DFT results

HgMg₂SeTe₂ (P3m1) by DFT (r2SCAN) → mean electron effective mass 0.12 electron masses
rock-salt AgCl (Fm-3m), -0.75% uniaxial strain along [110] by PBEsol+D3 (remark: doubtful) → hole mass (harmonic mean over directions) 0.596 m_e
wurtzite gallium phosphide (P6₃mc) by HSE06@PBE → calculated smallest direct gap 2.161 eV [observed: GaP (P63mc): band gap 2.19 eV (nanostructure, film, 10 K, photoluminescence excitation)]
cesium lithium bismuth oxide (CsLi₆BiO₆) (R-3m) by mBJ → mean electron effective mass 0.56 electron masses
TlCuO (Cmcm) by SevenNet-0 (machine-learned potential) (remark: doubtful: it relaxed to a cell whose proportions differ from the given one's by over 8%) → formation energy -0.5 eV per atom
yttrium scandate (P3m1) by GW (G0W0 from PBE) → calculated smallest direct gap 5.793 eV
lead zinc hydride (Pb₂ZnH₆) (I4/mmm) by PET-OMAD-S (machine-learned potential) → formation energy 0.3 eV per atom
ordered NiSi₀.₂₅Ge₀.₇₅ (Pm), (100) plane strained biaxially by -1.6% by DFT (PBEsol) → lattice constant a 5.356 Å, lattice constant b 3.378 Å, lattice constant c 5.584 Å, density 7.903 g/cm³, mean distance to the nearest neighbour 2.307 Å, shortest distance from Si to its first shell of neighbours 2.257 Å
ordered GeS₁.₅Se₀.₅ (Imm2) by optB88-vdW → density of states within about 0.4 eV of the Fermi level 0.196 states/eV per atom
ordered Cd₀.₂₅Zn₀.₇₅S (P3m1), (0001) plane strained biaxially by +2% by DFT (PBEsol) → strain normal to the (0001) plane -1.349 %
chalcopyrite cadmium germanium arsenide, (001) plane strained biaxially by +0.75% by MACE-MPA-0 (machine-learned potential) → lowest optical phonon at the zone centre (negative if imaginary) 38.50 cm⁻¹
niobium molybdenum rhenium sulfide (NbMo₂ReS₈) (P3m1), (0001) plane strained biaxially by +3% by rev-vdW-DF2 → calculated band gap 0.0 eV
Pb2ZrNbO6 (P4/mmm) by DFT (PBE) → density of states within about 0.2 eV of the Fermi level 0.360 states/eV per atom
ZrNbCSi (R3m) by AM05 → density of states within about 0.2 eV of the Fermi level 0.727 states/eV per atom, mean Fermi velocity 3.166 10⁵ m/s
Sn2Si3C4Ge (Cm), +2% biaxial strain in the (001) plane by DFT (PBEsol) (remark: doubtful: the k-mesh, or the interpolation on it, may be too coarse) → density of states within about 0.2 eV of the Fermi level 0.108 states/eV per atom
Sb (Pm-3m), started as Pm-3m by PBE+D3(BJ) → volume 28 Å³ per atom [observed: volume 31.55 Å³/atom (diffraction)]